r2SCAN predicts that BaTlAs [P3m1] has a lattice parameter a of 4.636 Å, a length of lattice vector c of 5.449 Å, a ρ_calc of 6.820 g/cm³, a mean NN distance of 3.054 Å and a minimum atomic pair distance r_min of 2.966 Å.
r2SCAN+rVV10 predicts that NbCr₂Se₆ [C2/m] has a lattice parameter a of 13.40 Å, a b of 3.542 Å, a length of lattice vector c of 8.423 Å, a ρ_calc of 5.825 g/cm³, a mean NN distance of 2.507 Å and an angle between the a and c axes of the conventional cell of 106.9 degrees.
r2SCAN predicts that a Hf-on-Ca substitution (HfCa) (next to 4 As and 6 Pt) in CaPtAs [Pmc2₁] (1 out of 8) has a lattice parameter a of 4.290 Å, a b of 8.634 Å, a length of lattice vector c of 6.722 Å, a mean distance between the dopant and its 10 nearest neighbours of 2.949 Å and a per-atom volume change ΔV/V0 of -2.611 %.
r2SCAN gives BaScCuTe₃ [Cmcm] a lattice parameter a of 4.346 Å, a b of 14.80 Å, a length of lattice vector c of 11.06 Å, a ρ_calc of 5.869 g/cm³, a mean NN distance of 2.818 Å and a mean Te NN distance of 2.623 Å.
r2SCAN gives TaNb₇N₄ [P3m1] a lattice parameter a of 3.122 Å and a length of lattice vector c of 19.40 Å.
r2SCAN gives an As-on-Se substitution (AsSe) in cadmium selenide [Fm3̄m] (1 out of 27) a lattice parameter a of 5.685 Å, a mean distance between the dopant and its 6 nearest neighbours of 2.799 Å and a per-atom volume change ΔV/V0 of -0.057 %.
r2SCAN predicts that HfTiZnGa [I4̄m2] has a lattice parameter a of 4.143 Å and a length of lattice vector c of 7.737 Å.
r2SCAN gives a Ni-on-Rh substitution (NiRh) in NaRhSe₂ [R3̄m] (1 out of 7) a lattice parameter a of 3.769 Å, a length of lattice vector c of 19.71 Å, a mean distance between the dopant and its 6 nearest neighbours of 2.502 Å and a per-atom volume change ΔV/V0 of -0.382 %.
r2SCAN predicts that La₅Sn₂Ge [Pbam] has a lattice parameter a of 8.663 Å, a b of 12.97 Å, a length of lattice vector c of 4.765 Å, a ρ_calc of 6.232 g/cm³, a mean NN distance of 3.151 Å and a minimum atomic pair distance r_min of 3.014 Å.
PBEsol predicts that a Fe-on-Ni substitution (FeNi) in Co₂NiAg [P4/mmm] (1 out of 8) has a lattice parameter a of 3.588 Å, a length of lattice vector c of 3.737 Å, a mean distance between the dopant and its 12 nearest neighbours of 2.568 Å and a per-atom volume change ΔV/V0 of 0.233 %.
r2SCAN predicts that La₆AsP₂Se₃ [C2/m] has a lattice parameter a of 18.88 Å, a b of 4.305 Å and a length of lattice vector c of 8.674 Å.
r2SCAN predicts that Cu₂InGaS₄ [I4̄2m] has a lattice parameter a of 5.425 Å and a length of lattice vector c of 10.78 Å.
r2SCAN gives CaMgSn [Pnma] a lattice parameter a of 7.868 Å, a b of 4.697 Å and a length of lattice vector c of 8.744 Å. Experiment gives it a = 7.86, b = 4.66, c = 8.74 Å (on the paper's own axes).
r2SCAN predicts that a Ni-on-In substitution (NiIn) in delafossite copper indium oxide [R3̄m] (1 out of 7) has a lattice parameter a of 3.261 Å, a length of lattice vector c of 17.38 Å, a mean distance between the dopant and its 6 nearest neighbours of 2.088 Å and a per-atom volume change ΔV/V0 of -3.066 %.
r2SCAN gives a Ga-on-Pd substitution (GaPd) in Pd₂B [Pnnm] (1 out of 16) a lattice parameter a of 4.561 Å, a b of 5.286 Å, a length of lattice vector c of 3.184 Å, a mean distance between the dopant and its 3 nearest neighbours of 2.286 Å and a per-atom volume change ΔV/V0 of 0.814 %.
PBEsol gives Bi substituting for Cr in L12 CrPt3 [Pm-3m] (1 in 8) a lattice parameter a of 3.896 Å, a mean distance between the dopant and its 12 nearest neighbours of 2.843 Å and a per-atom volume change ΔV/V0 of 2.635 %.
PBEsol gives NiTeO [P4/nmm] a lattice parameter a of 3.712 Å and a length of lattice vector c of 7.635 Å.
PBEsol predicts that Cr₄InAlC₂ [P6̄m2] has a lattice parameter a of 2.873 Å and a length of lattice vector c of 12.83 Å.
PBEsol predicts that a film, in (0001) orientation, of Ca₃Mg₄Y₂ (film thickness ~10 Å, plane indexed on the ordered lattice) has a lattice parameter a of 5.477 Å, a mean NN distance of 3.255 Å and a thickness between the outermost atoms of 8.787 Å.
r2SCAN gives a Lu-on-Ir substitution (LuIr) in IrGe₄ [P3₁21] (1 out of 6) a lattice parameter a of 6.242 Å, a length of lattice vector c of 8.099 Å, a mean distance between the dopant and its 8 nearest neighbours of 2.883 Å and a per-atom volume change ΔV/V0 of 3.757 %.
r2SCAN+D3(BJ) gives a P-on-S substitution (PS) (site 2 of 6) in ZrSnPtS₆ [P3m1] (1 out of 24) a lattice parameter a of 3.638 Å, a length of lattice vector c of 16.38 Å, a mean distance between the dopant and its 3 nearest neighbours of 2.564 Å and a per-atom volume change ΔV/V0 of -2.399 %.
r2SCAN predicts that Ti₈Si₄CdSb₁₁ [Imm2] has a lattice parameter a of 7.608 Å, a b of 7.612 Å and a length of lattice vector c of 16.52 Å.
r2SCAN+D3(BJ) gives a Cl-on-S substitution (ClS) (site 6 of 8) in Ta₂WMoS₈ [P3m1] (1 out of 32) a lattice parameter a of 3.249 Å, a length of lattice vector c of 24.45 Å, a mean distance between the dopant and its 3 nearest neighbours of 2.502 Å and a per-atom volume change ΔV/V0 of -0.332 %.
r2SCAN predicts that a Ge-on-P substitution (GeP) (site 4 of 5) in In₅GaP₅As [P3m1] (1 out of 20) has a lattice parameter a of 4.146 Å, a length of lattice vector c of 20.46 Å, a mean distance between the dopant and its 4 nearest neighbours of 2.587 Å and a per-atom volume change ΔV/V0 of 0.438 %.